[DFT-r2SCAN] Y₂Sc₂InGa₂N₇ (space group Imm2), +2% biaxial strain in the (010) plane, other dimensions held: direction-averaged hole mass mh (harmonic mean) = 0.449 m0, mean in-plane stress σ∥ (positive = tensile) = 8.438 GPa
[DFT-PBE] ScBi₃O₆ (space group P-3m1): ΔEf = -1.59 eV atom⁻¹
[DFT-PBEsol] Nb₃CN₂ (space group P-3m1): cell volume per atom = 10.7 Å3/atom
[HSE06@PBE] MgZnO₂ (space group Pmc2₁), +1.6% uniaxial strain along [100], other dimensions held: computed band-gap energy = 3.78 eV; vs observed: MgZnO2 (alloy, P63mc): band gap = 4.5 eV (film)
[DFT (LDA)] TaNb3P4 (space group Pmm2): computed band-gap energy = 0.00 eV
[MACE-MPA-0 (machine-learned potential)] ZrTiN₂ (space group P-3m1): ΔEf = -1.43 eV atom⁻¹
[DFT-r2SCAN] LaYHf₂O₇ (space group Imma) (remark: doubtful): direction-averaged hole mass mh (harmonic mean) = 0.783 m0
[PET-OMat-S (machine-learned potential)] TiMn₂ Laves phase, -1% biaxial strain in the (0001) plane: cell volume per atom = 12.5 Å3/atom; vs observed: unstrained TiMn2 (P63/mmc): volume = 13.38 Å³/atom (diffraction)